{"formula": "B3 CaTe", "xc": "r2SCAN+rVV10", "V/N [Å^3/atom]": 43.7, "experimental value": "CaTe (Fm-3m): volume 31.93 Å³/atom (diffraction)"}
{"formula": "Cu2HfI6", "sg": "P-3", "xc": "r2SCAN+D4", "V/N [Å^3/atom]": 34.7}
{"formula": "wurtzite AlP", "xc": "r2SCAN", "V/N [Å^3/atom]": 20.6}
{"formula": "Ca2 K1 O6 Pd1 Sb1", "sg": "C2/c, No. 15", "xc": "r2SCAN+rVV10", "V/N [Å^3/atom]": 14.1}
{"formula": "Nb9 Pd9 Rh26", "sg": "Cm, No. 8", "xc": "r2SCAN", "V/N [Å^3/atom]": 14.6}
{"formula": "Au3 N4 Ti6", "sg": "P3m1, No. 156", "xc": "r2SCAN", "V/N [Å^3/atom]": 12.5}
{"formula": "Lu3YO6", "sg": "R3", "xc": "r2SCAN", "V/N [Å^3/atom]": 13.8}
{"formula": "Ac3 La1 O4 Te2", "sg": "C2/m, No. 12", "xc": "HSE06", "V/N [Å^3/atom]": 24.0}
{"formula": "Rh2Ti3Se7S", "sg": "Cm", "xc": "r2SCAN", "V/N [Å^3/atom]": 20.5}
{"formula": "Al7O2", "sg": "P-3m1", "xc": "r2SCAN+rVV10", "V/N [Å^3/atom]": 13.4}
{"formula": "Ba3 Ge4 S1", "sg": "Pnma, No. 62", "xc": "HSEsol", "V/N [Å^3/atom]": 29.6}
{"formula": "Ge2 Sc1 Zr1", "sg": "Cmcm, No. 63", "xc": "r2SCAN", "V/N [Å^3/atom]": 19.8}
{"formula": "O1 Rb1 Te2 Zr2", "sg": "P-3m1, No. 164", "xc": "r2SCAN+rVV10", "V/N [Å^3/atom]": 23.9}
{"formula": "defect chalcopyrite ZnGa2S4", "sg": "I-4", "xc": "r2SCAN", "V/N [Å^3/atom]": 21.0}
{"formula": "Sb1 Sc1 Ti1", "sg": "P4/nmm, No. 129", "xc": "r2SCAN+rVV10", "V/N [Å^3/atom]": 20.8}
{"formula": "Ni2 P2 Zr1", "sg": "I4/mmm, No. 139", "xc": "r2SCAN", "V/N [Å^3/atom]": 12.9}
{"formula": "Mg8Hg3NbTe12", "sg": "P1", "xc": "r2SCAN+rVV10", "V/N [Å^3/atom]": 33.8}
{"formula": "CsSc3ZrS6", "sg": "P21/m", "xc": "r2SCAN", "V/N [Å^3/atom]": 24.9}
{"formula": "C2 Nb1 Ti1", "sg": "I41/amd, No. 141", "xc": "r2SCAN", "V/N [Å^3/atom]": 10.7}
{"formula": "Mg11 O48 Ru1 W12", "sg": "C2, No. 5", "xc": "r2SCANh", "V/N [Å^3/atom]": 10.8}
{"formula": "In3 S8 Sc1 Tl4", "sg": "Cc, No. 9", "xc": "r2SCAN+rVV10", "V/N [Å^3/atom]": 27.5}
{"formula": "B1 Hg23 Mg7 Na1 S32", "sg": "Cm, No. 8", "xc": "HSEsol", "V/N [Å^3/atom]": 23.9}
{"formula": "Ir5 Pd2", "sg": "R-3m, No. 166", "xc": "r2SCAN", "V/N [Å^3/atom]": 14.4}
{"formula": "La2 Lu1 S11 Zr5", "sg": "Cm, No. 8", "xc": "r2SCAN", "V/N [Å^3/atom]": 21.2}